Simulation summary

We ran rev-vdW-DF2 on TaNaN2 (space group R-3m, rhombohedral) (-0.8% biaxial strain parallel to (11-20)) (remark: doubtful) and found that its hole effective mass (harmonic mean over directions) is 0.374 m_e.

We ran r²SCAN+D3(BJ) on GaIn2PAs2 (space group I-4m2, tetragonal) and found that its hole effective mass (harmonic mean over directions) is 0.103 m_e.

When CuBr (F-43m) is measured, the hole mass is 1.4 m_e (weighted average). When zinc blende CuBr is calculated with GLLB-SC, the hole effective mass (harmonic mean over directions) is 0.592 m_e.

Experiment gives unstrained CdTe (zincblende, F-43m) a hole mass of 0.66 m_e (77 K). We ran WC on zinc blende CdTe (space group F-43m, cubic) (+1% biaxial strain parallel to (001)) and found that its hole effective mass (harmonic mean over directions) is 0.125 m_e.

In the lab, unstrained SiC (3C, F-43m) shows a hole mass of 0.45 m_e. When 3C-SiC (space group F-43m) (+2% uniaxial strain along [110], other dimensions held) is calculated with PBE+D3(BJ), the hole effective mass (harmonic mean over directions) is 0.506 m_e, the strain energy is 6.417 meV atom⁻¹ and the axial stress under uniaxial loading (tensile positive) is 9.856 GPa.

In the lab, NaCl (Fm-3m) shows a shear modulus of 14.4 GPa (halite), a Young's modulus of 40.1 GPa, a C11 of 49.4 GPa (single crystal, 298 K, adiabatic), a C12 of 12.9 GPa (cubic, 298 K) and a C44 of 12.84 GPa (halite, single crystal, 298 K). When halite (NaCl) is calculated with DFT (PBE), the hole effective mass (harmonic mean over directions) is 1.366 m_e, the Voigt–Reuss–Hill shear modulus is 14.19 GPa, the aggregate Young's modulus Y (VRH) is 35.47 GPa, the stiffness matrix element C11 is 47.24 GPa, the stiffness matrix element C12 is 11.82 GPa and the stiffness matrix element C44 is 12.23 GPa.

When GaLaO3 (space group R-3c, rhombohedral) (fixed LaAlO3 cell) is calculated with DFT (PBEsol), the hole effective mass (harmonic mean over directions) is 1.177 m_e.

When Al2InP2As (space group I-4m2, tetragonal) (fixed GaAl2P2As cell) is calculated with DFT-LDA, the hole effective mass (harmonic mean over directions) is 0.268 m_e.

When alpha-Li2O is calculated with LAK, the hole effective mass (harmonic mean over directions) is 1.447 m_e.

We ran r²SCAN+D3(BJ) on 2H-SnS2 (space group P-3m1, trigonal) (-0.5% biaxial strain parallel to (0001)) (remark: doubtful) and found that its hole effective mass (harmonic mean over directions) is 1.458 m_e.

When VLu2PO8 (space group I-4m2, tetragonal) is calculated with DFT (PBEsol), the hole effective mass (harmonic mean over directions) is 8.201 m_e, the Voigt–Reuss–Hill shear modulus is 61.77 GPa, the aggregate Young's modulus Y (VRH) is 162.9 GPa, the highest zone-center phonon frequency of the computed cell is 1012 1/cm, the alloy formation enthalpy from the I41/amd parent compounds LuPO4 and LuVO4 is 6.099 meV atom⁻¹ and the Voigt-Reuss-Hill Poisson ratio ν_VRH is 0.319.

We ran r2SCAN meta-GGA on Ga2AlNAs2 (space group I-4m2) and found that its hole effective mass (harmonic mean over directions) is 0.151 m_e.

When HfSiC2 (space group R3m) (-1% uniaxial strain along [0001]) is calculated with r2SCAN meta-GGA (remark: doubtful), the hole effective mass (harmonic mean over directions) is 1.079 m_e.

We ran rSCAN on ordered Sc0.5In0.5N (space group P-4m2, tetragonal) (+0.5% biaxial strain parallel to (001)) and found that its hole effective mass (harmonic mean over directions) is 1.152 m_e, its strain energy is 0.053 meV atom⁻¹ and its mean in-plane stress σ∥ (positive = tensile) is 0.748 GPa.

In the lab, ZnS (F-43m) shows a hole mass of 0.59 m_e (zincblende, 300 K), a shear modulus of 33 GPa (cubic, polycrystal, 293 K, isotropic average from single-crystal data), a Young's modulus of 74.5 GPa (Cleartran grade), a C11 of 104.6 GPa (zincblende, 300 K) and a C12 of 64.8 GPa (cubic (-43m), single crystal). When sphalerite (ZnS) is calculated with DFT (PBEsol), the hole effective mass (harmonic mean over directions) is 0.354 m_e, the Voigt–Reuss–Hill shear modulus is 34.53 GPa, the aggregate Young's modulus Y (VRH) is 90.66 GPa, the stiffness matrix element C11 is 108.6 GPa and the stiffness matrix element C12 is 66.80 GPa.

We ran DFT (PBEsol) on ordered AlP0.5Sb0.5 (space group P3m1, trigonal) (under 0.5 GPa pressure) (remark: doubtful: the gap is so narrow that the bands may be inverted) and found that its hole effective mass (harmonic mean over directions) is 0.264 m_e.

Experiment gives unstrained ZnTe (F-43m) a hole mass of 0.65 m_e (298 K). When cubic ZnTe (ε = +3% along [111], all other strain components zero) is calculated with PBE+D3, the hole effective mass (harmonic mean over directions) is 0.182 m_e, the strain energy is 6.690 meV atom⁻¹ and the axial stress under uniaxial loading (tensile positive) is 2.587 GPa.

When Zn2HgS3 (space group P3m1, trigonal) is calculated with DFT-LDA, the hole effective mass (harmonic mean over directions) is 0.270 m_e.

We ran MS2 on CdMg2N2 (space group P-3m1) (remark: doubtful) and found that its hole effective mass (harmonic mean over directions) is 1.221 m_e.

When GaInB2N4 (space group I-4, tetragonal) is calculated with DFT (PBE), the hole effective mass (harmonic mean over directions) is 1.114 m_e.

In experiments on ZnO (P63mc), the hole mass is 0.59 m_e (overall value) and the Young's modulus is 123.5 GPa (ceramic, pore-free). In experiments on ZnO (hexagonal, P63mc), the shear modulus is 45 GPa (polycrystal, 293 K). When ZnO (space group F-43m, cubic) is calculated with DFT (PBEsol), the hole effective mass (harmonic mean over directions) is 0.328 m_e, the Voigt–Reuss–Hill shear modulus is 39.55 GPa, the aggregate Young's modulus Y (VRH) is 108.8 GPa, the stiffness matrix element C11 is 170.6 GPa and the stiffness matrix element C12 is 132.5 GPa.

We ran DFT (PBEsol) on half-Heusler HfPtGe (space group F-43m) (+2.4% uniaxial strain along [001], other dimensions held) and found that its hole effective mass (harmonic mean over directions) is 0.289 m_e, its strain energy is 6.475 meV atom⁻¹ and its axial stress under uniaxial loading (tensile positive) is 5.078 GPa.

When CaF2 (space group Fm-3m) (at 4 GPa) is calculated with r2SCAN meta-GGA, the hole effective mass (harmonic mean over directions) is 1.910 m_e.

When rhombohedral NaN3 is calculated with r2SCAN meta-GGA, the hole effective mass (harmonic mean over directions) is 2.120 m_e.

When α-quartz SiO2 (space group P3121) is calculated with PBE+D3(BJ) (remark: doubtful), the hole effective mass (harmonic mean over directions) is 3.305 m_e.

We ran DFT (PBEsol) on w-AlN (biaxially strained by +1% in the (10-10) plane, cell otherwise fixed) and found that its hole effective mass (harmonic mean over directions) is 0.640 m_e, its strain energy is 2.983 meV atom⁻¹ and its mean in-plane stress σ∥ (positive = tensile) is 4.588 GPa.

We ran DFT-LDA on SnSiO4 (space group I-4) (remark: doubtful) and found that its hole effective mass (harmonic mean over directions) is 3.920 m_e.

When c-BAs (biaxially strained by +2.4% in the (111) plane, cell otherwise fixed) is calculated with WC, the hole effective mass (harmonic mean over directions) is 0.246 m_e.

In experiments on unstrained Bi2O2Se (I4/mmm), the hole mass is 2.41 m_e (single crystal, longitudinal, ARPES). We ran PBE+D4 on Bi2O2Se (space group I4/mmm, tetragonal) (biaxially strained by +2.25% in the (001) plane, cell otherwise fixed) (remark: doubtful: the gap is so narrow that the bands may be inverted) and found that its hole effective mass (harmonic mean over directions) is 0.475 m_e.

We ran DFT (PBEsol) on ZnSiN2 (space group P3m1, trigonal) (+2% biaxial strain parallel to (0001)) and found that its hole effective mass (harmonic mean over directions) is 0.575 m_e, its Voigt–Reuss–Hill shear modulus is 90.25 GPa, its aggregate Young's modulus Y (VRH) is 228.9 GPa, its stiffness matrix element C11 is 287.6 GPa and its stiffness matrix element C12 is 107.7 GPa.

We ran PBEsol+D3(BJ) on LaKS2 (space group R-3m, rhombohedral) and found that its hole effective mass (harmonic mean over directions) is 0.765 m_e.

We ran DFT (PBE) on antifluorite Li2Te (ε = +2.4% along [111], all other strain components zero) and found that its hole effective mass (harmonic mean over directions) is 0.481 m_e, its strain energy is 1.970 meV atom⁻¹ and its axial stress under uniaxial loading (tensile positive) is 1.232 GPa.